Benchmark for α-NbO(PO4)

### Volume
| source | value | notes |
|---|---|---|
| r²SCAN | 12.08 Å³/atom | calculated |
| r²SCAN+U | 12.08 Å³/atom | calculated |
| r²SCAN+rVV10 | 11.78 Å³/atom | calculated |
| rev-vdW-DF2 | 12.07 Å³/atom | calculated |
| experiment | 11.97 Å³/atom | 298 K, diffraction |
| experiment | 11.97 Å³/atom | diffraction |